First-principles data

crystal  symmetry  case  experiment  functional  remark  result
Cu2CdSiTe4  Aem2, No. 39  -  -  GGA-PBEsol  -  heat of formation -0.1 eV per atom
Ta4SnC2P (11-20) surface  P-6m2, No. 187  4.9 Å thick  -  GGA-PBEsol  -  surface formation energy 2.5 J m⁻²
Mg2Ga2Al3 (010) surface  C2/m, No. 12  10.1 Å thick  -  HSE  doubtful: it includes the strain energy of another functional's geometry  surface formation energy 1.0 J m⁻²
Lu3Ru2Ni  P4/mmm, No. 123  -  -  GGA-PBEsol  -  volume 18 A^3/atom
H2NiC2N4  Pnnm, No. 58  point defect Bi_Ni, 1 out of 4  -  DD-RSH-CAM  -  computed occupied-unoccupied gap 2.491 eV; total magnetic moment per cell 5 Bohr magnetons; maximum site-projected spin moment 1.832 Bohr magnetons
In3GaAsSb3  R3m, No. 160  -  -  SevenNet-l3i5 (machine-learned potential)  -  arithmetic mean of the Voigt and Reuss shear moduli 15.01 GPa; Hill-averaged Young's modulus 39.64 GPa; elastic tensor component C11 59.70 GPa; elastic tensor component C12 27.89 GPa; elastic tensor component C13 24.05 GPa; elastic tensor component C33 59.31 GPa
WCo2Al  P4/mmm, No. 123  -  -  r²SCAN  -  volume 12 A^3/atom
NbTa4Mo  P-1, No. 2  -  -  BLYP  -  density of states N(E) averaged over approximately EF ± 0.4 eV 1.077 states/eV per atom
Pb3SnS4  P2_1/m, No. 11  -  -  HSEsol  -  computed lowest direct band-gap energy E_dir 1.132 eV
TiNi5 (010) surface  Cmmm, No. 65  10.5 Å thick  -  MS-PBEl  -  workfunction 4.4 eV
Au3Ag2Zn2  C2/m, No. 12  -  -  MACE-MPA-0 (machine-learned potential)  -  arithmetic mean of the Voigt and Reuss shear moduli 19.73 GPa; Hill-averaged Young's modulus 55.37 GPa; ν (Hill average) 0.403; polycrystalline longitudinal sound velocity 3.057 km/s; vt (polycrystal) 1.232 km/s; θD from elastic constants 161.2 K
2H-MoSe2  P63/mmc  Y substituting for Mo, 1 in 8  undoped MoSe2 (P63/mmc): band gap 1.11 eV  HISS  -  computed width of the largest electronic gap close to EF 0.348 eV; computed occupied-unoccupied gap 0.348 eV; total magnetic moment per cell 3 Bohr magnetons; maximum site-projected spin moment 0.798 Bohr magnetons